blythite (Mn₅Si₃O₁₂) by AM05 → net magnetic moment μ 0.15 μ_B/atom
hexagonal Laves phase ScFe₂ (P6₃/mmc) by r2SCAN+rVV10 → net magnetic moment μ 1.13 μ_B/atom; vs expt.: net moment = 0.967 μB/atom (at 4.2 K, by magnetometry)
1T-vanadium diselenide (P3̄m1) by optB86b-vdW → net magnetic moment μ 0.20 μ_B/atom
C40 VSi2 (P6422) by MS2 → net magnetic moment μ 0.00 μ_B/atom
full-Heusler Pd₂HfGa by PBE+D3 → net magnetic moment μ 0.00 μ_B/atom
chromous chloride (Pnnm) by PBE+D3 (remark: D3 may have made this false; in its own antiferromagnetic order) → net magnetic moment μ 0.00 μ_B/atom
A15 Cr₃Ir by MS2 (remark: in its own antiferromagnetic order) → net magnetic moment μ 0.00 μ_B/atom
vanadyl molybdate (P4/n) by r2SCAN+U+rVV10 (remark: in its own antiferromagnetic order) → net magnetic moment μ 0.00 μ_B/atom
BaGd2CuO5 (Pnma) by revPBE+D3 (remark: in its own antiferromagnetic order) → net magnetic moment μ 0.00 μ_B/atom
molybdenum diiodide (Cmce) by SCAN → net magnetic moment μ 0.00 μ_B/atom
perovskite KCuF3 (I4/mcm) by B3LYP (remark: in its own antiferromagnetic order) → net magnetic moment μ 0.00 μ_B/atom
LaNiO₂ (P4/mmm) by BLYP (remark: in its own antiferromagnetic order) → net magnetic moment μ 0.00 μ_B/atom
CsTi₃Bi₅ (P6/mmm) by revTPSS → net magnetic moment μ 0.00 μ_B/atom
Heusler Ni₂MnIn by PBE0 → net magnetic moment μ 1.50 μ_B/atom; vs expt.: saturation moment per atom = 1.11 μB (L21, spontaneous magnetisation at 4.2 or 5 K)
chromium trichloride (C2/m) by vdW-DF2 → net magnetic moment μ 0.75 μ_B/atom; vs expt.: CrCl3 (rhombohedral low-temperature phase, R-3): saturation moment per atom = 0.75 μB (in a saturating field, 2 K, magnetization)
LiCa3OsO6 (R-3c) by revPBE+D3 (remark: in its own antiferromagnetic order) → net magnetic moment μ 0.00 μ_B/atom